| crystal | symmetry | method | cell volume per atom [Å³/atom] | measured |
|---|---|---|---|---|
| CsTaB2O6 | No. 31 | HSE06 hybrid DFT | 14.7 | volume 14.41 Å³/atom (diffraction) |
| RuCl2F2 | No. 148 | DFT (PBE) | 20.4 | - |